| Formula | Space group | Case | Method | Average volume per atom [Å³/atom] | experiment |
|---|---|---|---|---|---|
| Au1 Cl1 Rb2 | No. 63 | +2.4% uniaxial strain along [010] | PBEsol | 35.9 | - |
| zirconium disilicide | No. 63 | -2% biaxial strain in the (001) plane | r2SCAN | 16.3 | unstrained ZrSi2 (Cmcm): volume = 16.79 Å³/atom (diffraction) |
| As1 B1 Ga1 N1 | No. 187 | -1% biaxial strain in the (0001) plane | rev-vdW-DF2 | 16.0 | - |
| ordered In0.75Al0.25P0.75As0.25 | No. 25 | - | r2SCAN | 25.0 | - |
| C4 F12 P2 | No. 2 | at 1.5 GPa | rVV10 | 12.2 | - |
| ordered Mg0.25Cd0.25Zn0.5S | No. 111 | -2% biaxial strain in the (001) plane | LDA | 20.4 | - |
| ordered NaBr0.2I0.8 | No. 139 | - | PET-MAD-S 1.6 (machine-learned potential) | 31.9 | - |
| Al3 Pb1 Ta2 | No. 69 | - | r2SCAN+SOC | 22.1 | - |
| ordered TiTaSi0.25Ge0.75 | No. 38 | - | r2SCAN-L | 17.0 | - |
| zinc-blende boron arsenide | - | -1% biaxial strain in the (110) plane | PET-OMat-S (machine-learned potential) | 13.7 | unstrained BAs (F-43m): volume = 13.63 Å³/atom (diffraction) |
| beryllium telluride | No. 136 | - | GFN1-xTB (tight binding) | 22.6 | - |
| Mo3 Nb2 Ta1 | No. 10 | - | SevenNet-l3i5 (machine-learned potential) | 17.0 | - |